* InSbTe3, sheet, -2% uniaxial strain along a shortest lattice vector: GGA-PBE (remark: doubtful: the cells may differ in a second way, such as a distortion that only some of them made, so their differences needn't come from the stated change) computed smallest direct gap 0.933 eV
* rhombohedral perovskite KNbO3: GGA-PBEsol (remark: doubtful) computed smallest direct gap 3.226 eV
* B-Nb2O5 (C2/c), +2% uniaxial strain along [010]: HSE06@PBE computed smallest direct gap 4.628 eV [measured: unstrained Nb2O5 (orthorhombic, Pbam): band gap = 3.5 eV]
* monoclinic Hg4SnGeSe8 (C2, no. 5), [010] axis strained uniaxially by +2.4%: HSE06@PBE computed smallest direct gap 0.987 eV
* rhombohedral SnCdSSe (R3m, no. 160): rSCAN computed smallest direct gap 0.778 eV
* trigonal InGaP2 (P3m1, no. 156), keeping the InGaAs2 lattice: DFT-LDA (remark: doubtful: the gap is so narrow that the bands may be crossed or inverted) computed smallest direct gap 0.108 eV [measured: unstrained InGaP2 (alloy, F-43m): band gap = 1.9 eV (295 K)]
* rhombohedral Sc2InAlO6 (R3, no. 146): r2SCANh computed smallest direct gap 5.299 eV
* hexagonal La2O3 (P-3m1), +1.5% biaxial strain in the (0001) plane: GGA-PBEsol computed smallest direct gap 3.883 eV [measured: La2O3 (C-form, Ia-3): optical gap = 5.6 eV (film, onset of strong absorption, UV absorption edge)]
* tetragonal SrCuOF (P4/nmm, no. 129): rSCAN computed smallest direct gap 0.290 eV
* PdSeO4 (C2/c): HSE06@PBE computed smallest direct gap 3.258 eV
* trigonal Cd2PI (P3m1, no. 156), [11-20] axis strained uniaxially by +2%: GGA-PBE (remark: doubtful: the gap is so narrow that the bands may be crossed or inverted) computed smallest direct gap 0.060 eV
* monoclinic Cd4SbB3O10 (Cm, no. 8), ε_biax = -3% in the (010) plane, all other strains zero: DFT-LDA computed smallest direct gap 2.675 eV